Crystal & Space group & Case & Method & Remark & Average volume per atom [Å3/atom] & experiment \\
\hline
ordered Si0.125Ge0.875 & Amm2, #38 & - & GGA-PBE & - & 23.5 & - \\
TiS2 & P42/nmc & at 4 GPa & GFN1-xTB (tight binding) & doubtful & 16.4 & TiS2 (C2/m) at ambient pressure: volume 39.12 Å³/atom (diffraction) \\
10H-SiC & P3m1, #156 & - & PET-OMat-S (machine-learned potential) & - & 10.5 & volume 10.34 Å³/atom (diffraction) \\
intermetallic WPb2 & P6_222, #180 & (0001)-plane biaxial strain: -1% & PET-MAD-S 1.6 (machine-learned potential) & - & 21.9 & - \\
CuAu-ordered Ga0.5Al0.5As & - & - & GFN1-xTB (tight binding) & - & 22.8 & - \\
intermetallic ThPb & R-3m, #166 & - & BLYP & - & 33.0 & ThPb (I41/amd): volume 29.15 Å³/atom (diffraction) \\
niobium arsenide (Nb5As6) & P6_3/mcm, #193 & - & r²SCAN & - & 18.9 & - \\
ordered PbZr0.5Ti0.5O3 & Amm2, #38 & (001)-plane biaxial strain: +1.5% & SevenNet-0 (machine-learned potential) & - & 14.4 & - \\
α-alane (AlH3) & - & (0001)-plane biaxial strain: -0.8% & MACE-MPA-0 (machine-learned potential) & - & 8.8 & unstrained AlH3 (Pnnm): volume 9.52 Å³/atom (293 K, diffraction) \\
ordered AlP0.75Sb0.25 & R3m, #160 & [0001] axis strained uniaxially by +1% & GFN1-xTB (tight binding) & - & 22.3 & - \\
WMoGe2Si2 & Amm2 & +2% biaxial strain in the (001) plane & r²SCAN & - & 14.7 & - \\
graphite (C) & P6_3/mmc, #194 & (0001)-plane biaxial strain: +1% & rev-vdW-DF2 & - & 8.9 & unstrained C (P63/mmc): volume 8.82 Å³/atom (diffraction) \\
ordered LaBr1.5I1.5 & P-6, #174 & - & GGA-PBE & - & 36.3 & - \\
intermetallic CdAl5 & P2/m, #10 & - & MACE-MPA-0 (machine-learned potential) & - & 17.6 & - \\
VTaSiGe & Pmm2, #25 & - & rSCAN & - & 15.1 & - \\
SnSiO4 & Pmmm & - & PET-OMAD-S (machine-learned potential) & - & 10.1 & - \\
B1 ScSb & - & - & PET-OMat-S (machine-learned potential) & - & 25.6 & volume 24.87 Å³/atom (diffraction) \\
Zr3CN2 & Immm, #71 & [001] axis strained uniaxially by -1% & CHGNet 0.3.0 (machine-learned potential) & - & 12.5 & - \\
HfTiO4 & P-421m & - & rev-vdW-DF2 & - & 11.4 & - \\
ordered AlP0.4As0.6 & Imm2, #44 & - & GFN1-xTB (tight binding) & - & 21.5 & - \\
sodium bismuth zirconium oxide (NaBiZr2O6) & P4/mmm, #123 & - & GGA-PBE & - & 14.2 & - \\
rubidium palladium carbide (Rb2PdC2) & P-3m1, #164 & (0001)-plane biaxial strain: -0.75% & PET-MAD-S 1.6+D3(BJ) (machine-learned potential) & - & 25.2 & unstrained Rb2PdC2 (P-3m1): volume 26.30 Å³/atom (diffraction) \\
TaLi2AsO6 & R3, #146 & - & GGA-PBE & - & 10.8 & - \\
tin zinc selenide (Sn7ZnSe8) & Cm, #8 & - & rev-vdW-DF2 & - & 26.9 & - \\
Hf5C2N3 & I4/mmm & - & MACE-MPA-0 (machine-learned potential) & - & 12.0 & - \\
ordered BaZr0.5Ti0.5O3 & P4/mmm, #123 & under 4 GPa & GGA-PBEsol & - & 13.4 & - \\
Mg4SSeTe2 & Pm & Pm order with 46% unlike pairs & GGA-PBEsol & - & 28.5 & - \\
strontium aluminum hafnium oxide (SrAl2HfO6) & I-42m, #121 & - & GGA-PBEsol & - & 10.1 & - \\
ScGaAlN3 & Imm2 & +2% biaxial strain in the (001) plane & GGA-PBE & - & 10.3 & - \\
lanthanum manganese platinum oxide (La2MnPtO6) & P2_1/c, #14 & - & PBE+U & - & 13.3 & - \\
wurtzite MgTe & P63mc & +1% biaxial strain in the (11-20) plane & SCAN & - & 33.9 & unstrained MgTe (P63mc): volume 32.42 Å³/atom (diffraction) \\
HCdOCl & P6_3mc, #186 & [11-20] axis strained uniaxially by +2.4% & GGA-PBE & - & 16.2 & unstrained HCdOCl (P63mc): volume 14.87 Å³/atom (diffraction) \\